DFT results

AlGa4InAs6 (P3m1, trigonal) | GFN1-xTB (tight binding) | stiffness matrix element C44: 19.18 GPa | Poisson's ratio ν_H in the Hill approximation: 0.313 | Vickers hardness predicted by an empirical model: 3.866 GPa | longitudinal sound velocity v_l (polycrystalline): 4.315 km/s | S-wave velocity of the polycrystalline material: 2.252 km/s | elastic-constant Debye temperature T_D: 260.6 K
Pt3Co3Fe2 (P-4m2, tetragonal) | EAM (force field) | stiffness matrix element C44: 88.69 GPa | Poisson's ratio ν_H in the Hill approximation: 0.377 | longitudinal sound velocity v_l (polycrystalline): 4.330 km/s | S-wave velocity of the polycrystalline material: 1.924 km/s | elastic-constant Debye temperature T_D: 279.6 K
SnSi4C5 (P3m1) | SevenNet-l3i5 (machine-learned potential) | stiffness matrix element C44: 94.97 GPa
B2 CdAg | PBEsol+D3(BJ) | stiffness matrix element C44: 74.82 GPa | Poisson's ratio ν_H in the Hill approximation: 0.400
Ti2Hf2C3N (R3m, rhombohedral) | PET-OMAD-S (machine-learned potential) | stiffness matrix element C44: 189.4 GPa | Poisson's ratio ν_H in the Hill approximation: 0.205 | longitudinal sound velocity v_l (polycrystalline): 7.029 km/s | S-wave velocity of the polycrystalline material: 4.283 km/s | elastic-constant Debye temperature T_D: 634.8 K
SnCd2S3 (P-3m1, trigonal) | PET-OMat-S (machine-learned potential) | stiffness matrix element C44: 27.60 GPa | Poisson's ratio ν_H in the Hill approximation: 0.316 | longitudinal sound velocity v_l (polycrystalline): 4.228 km/s | S-wave velocity of the polycrystalline material: 2.194 km/s | elastic-constant Debye temperature T_D: 260.0 K
HfMgSb2 (R-3m, rhombohedral) | PET-OMAD-S (machine-learned potential) | stiffness matrix element C44: 30.49 GPa | Poisson's ratio ν_H in the Hill approximation: 0.353 | longitudinal sound velocity v_l (polycrystalline): 3.484 km/s | S-wave velocity of the polycrystalline material: 1.661 km/s | elastic-constant Debye temperature T_D: 190.8 K
CuTlO (P4322, tetragonal) | GGA-PBEsol | stiffness matrix element C44: 4.06 GPa
W (Im-3m) | GGA-PBE | stiffness matrix element C44: 143.5 GPa | Poisson's ratio ν_H in the Hill approximation: 0.290 | longitudinal sound velocity v_l (polycrystalline): 5.161 km/s | S-wave velocity of the polycrystalline material: 2.806 km/s | elastic-constant Debye temperature T_D: 368.6 K [experiment: C44 = 151.5 GPa (single crystal), Poisson's ratio = 0.28 (wire), longitudinal speed of sound = 5.15 km/s, transverse speed of sound = 2.89 km/s (polycrystal, 295 K), Debye temperature = 400 K (low-temperature value)]
Ag2FI (R-3m, rhombohedral) | PET-MAD-S 1.6 (machine-learned potential) (remark: doubtful: it relaxed to a cell whose proportions differ from the given one's by over 8%) | stiffness matrix element C44: 12.83 GPa | Poisson's ratio ν_H in the Hill approximation: 0.409 | longitudinal sound velocity v_l (polycrystalline): 2.926 km/s | S-wave velocity of the polycrystalline material: 1.147 km/s | elastic-constant Debye temperature T_D: 141.4 K
In6PAs4Sb (R3, rhombohedral) | MACE-MPA-0 (machine-learned potential) | stiffness matrix element C44: 19.37 GPa
MoCrHf2N4 (P4mm, tetragonal) | PET-OMat-S (machine-learned potential) (remark: not the ground state) | stiffness matrix element C44: 59.01 GPa | Poisson's ratio ν_H in the Hill approximation: 0.306 | longitudinal sound velocity v_l (polycrystalline): 5.941 km/s | S-wave velocity of the polycrystalline material: 3.141 km/s | elastic-constant Debye temperature T_D: 473.7 K
cubic caesium lead bromide (Pm-3m, cubic) | GGA-PBEsol | stiffness matrix element C44: 4.03 GPa | Poisson's ratio ν_H in the Hill approximation: 0.321 | longitudinal sound velocity v_l (polycrystalline): 2.631 km/s | S-wave velocity of the polycrystalline material: 1.352 km/s | elastic-constant Debye temperature T_D: 131.4 K [experiment: C44 = 2.45 GPa (at 420 K, by inelastic neutron scattering, on a single crystal)]
GaAl6As7 (I-4m2) | PET-OMat-S+D3(BJ) (machine-learned potential) | stiffness matrix element C44: 51.96 GPa | Poisson's ratio ν_H in the Hill approximation: 0.268 | Vickers hardness predicted by an empirical model: 6.001 GPa | longitudinal sound velocity v_l (polycrystalline): 5.642 km/s | S-wave velocity of the polycrystalline material: 3.179 km/s | elastic-constant Debye temperature T_D: 371.3 K
NiHfSi (F-43m, cubic) | GGA-PBEsol | stiffness matrix element C44: 94.65 GPa | Poisson's ratio ν_H in the Hill approximation: 0.262 | longitudinal sound velocity v_l (polycrystalline): 5.596 km/s | S-wave velocity of the polycrystalline material: 3.177 km/s | elastic-constant Debye temperature T_D: 420.9 K
Al2InSb3 (P3m1, trigonal) | PET-OMAD-S (machine-learned potential) | stiffness matrix element C44: 21.65 GPa | Poisson's ratio ν_H in the Hill approximation: 0.271 | Vickers hardness predicted by an empirical model: 3.787 GPa | longitudinal sound velocity v_l (polycrystalline): 4.081 km/s | S-wave velocity of the polycrystalline material: 2.288 km/s | elastic-constant Debye temperature T_D: 241.7 K
wurtzite zinc telluride | bond-order (force field) | stiffness matrix element C44: 19.40 GPa | Poisson's ratio ν_H in the Hill approximation: 0.337 | longitudinal sound velocity v_l (polycrystalline): 3.868 km/s | S-wave velocity of the polycrystalline material: 1.916 km/s | elastic-constant Debye temperature T_D: 212.4 K [experiment: ZnTe (F-43m): Poisson's ratio = 0.3 (isotropic average of measured elastic constants), longitudinal speed of sound = 3.8 km/s (298 K), Debye temperature = 222 K]
CuGdLaO4 (I4mm, tetragonal) | MACE-MPA-0 (machine-learned potential) | stiffness matrix element C44: 35.50 GPa
scandium orthotantalate (I-4m2, tetragonal) | MACE-MPA-0 (machine-learned potential) | stiffness matrix element C44: 40.73 GPa | Poisson's ratio ν_H in the Hill approximation: 0.349 | longitudinal sound velocity v_l (polycrystalline): 6.346 km/s | S-wave velocity of the polycrystalline material: 3.058 km/s | elastic-constant Debye temperature T_D: 429.7 K
WSiC2 (P63mc, hexagonal) | PET-OMat-S (machine-learned potential) | stiffness matrix element C44: 69.72 GPa
VCr3Si4 (R3, rhombohedral) | MACE-MPA-0 (machine-learned potential) | stiffness matrix element C44: 96.79 GPa
ilmenite-type zinc metasilicate | MACE-MPA-0 (machine-learned potential) | stiffness matrix element C44: 19.84 GPa
ordered Ti0.5Zr0.5C (P63mc, hexagonal) | PET-OMat-S (machine-learned potential) | stiffness matrix element C44: 89.05 GPa | Poisson's ratio ν_H in the Hill approximation: 0.368
NbTa2HfC4 (I4/mmm, tetragonal) | PET-MAD-S 1.6 (machine-learned potential) | stiffness matrix element C44: 113.1 GPa